{"compound": "Ba2NF", "space_group": "R-3m", "system": "+2.4% biaxial strain in the (0001) plane", "method": "BLYP", "volume [A^3/atom]": 25.1}
{"compound": "SrNiSiGe2", "space_group": "Fmm2", "method": "DFT-LDA", "mean density of states in a window of roughly ±0.4 eV centred on EF [states/eV per atom]": 0.348}
{"compound": "Co2Si", "space_group": "Fm-3m", "system": "(001) in-plane biaxial strain of +1%", "method": "r²SCAN", "volume [A^3/atom]": 12.0, "lab value": "unstrained Co2Si (Pnma): volume 10.89 Å³/atom (diffraction)"}
{"compound": "SrMg4", "space_group": "I4/m", "method": "r2SCAN+rVV10", "mean density of states in a window of roughly ±0.2 eV centred on EF [states/eV per atom]": 0.437}
{"compound": "Mg2In2Se5", "space_group": "P-3m1", "method": "r2SCAN+D3(BJ)", "formation energy from the elements [eV atom⁻¹]": -1.04}
{"compound": "Li2YBiTe4", "space_group": "P2/m", "method": "BEEF-vdW", "volume [A^3/atom]": 29.9}
{"compound": "Cd4Hg2S3Te2Se", "space_group": "Cm", "method": "PET-OMAD-S (machine-learned potential)", "volume [A^3/atom]": 28.4}
{"compound": "WTiZr2S8", "space_group": "C2/m", "method": "r2SCAN+D3(BJ)-ATM", "formation energy from the elements [eV atom⁻¹]": -1.45}
{"compound": "Ti3S5O", "space_group": "P31m", "method": "rVV10", "bulk elastic modulus [GPa]": 41}
{"compound": "TeSe2", "space_group": "C2", "system": "P = 8 GPa", "method": "rev-vdW-DF2", "calculated band gap [eV]": 0.00}
{"compound": "MoPtNi2", "space_group": "I4/mmm", "method": "r²SCAN", "lattice constant a [Å]": 3.743, "cell parameter along the c axis [Å]": 7.344, "density [g cm⁻³]": 13.18, "avg. NN distance rNN [Å]": 2.622}
{"compound": "TiS", "space_group": "P-6m2", "method": "HISS+SOC", "volume [A^3/atom]": 14.3, "lab value": "TiS (R-3m): volume 14.86 Å³/atom (diffraction)"}
{"compound": "CsHSe", "space_group": "Pm", "method": "DFT-LDA", "average electron effective mass [m₀]": 0.36}
{"compound": "IrRhCdAl", "space_group": "F-43m", "method": "PET-OMat-S (machine-learned potential)", "speed of sound (longitudinal, polycrystalline) [km/s]": 4.759, "polycrystalline transverse sound velocity [km/s]": 2.327, "Debye temperature (elastic) [K]": 313.1}
{"compound": "NbTiGe", "space_group": "P-62m", "method": "GGA-PBEsol", "remark": "doubtful", "phonon contribution to the basal-plane electrical resistivity at room temperature [μΩ-cm]": 103.1, "phonon-induced electrical resistivity in the c direction at room temperature [μΩ-cm]": 164.2, "e-ph coupling constant": 0.396, "300 K electron mean free path [nm]": 2.552}
{"compound": "vacancy-ordered double perovskite Rb2TeBr6", "space_group": "Fm-3m", "method": "r²SCAN", "average electron effective mass [m₀]": 0.41}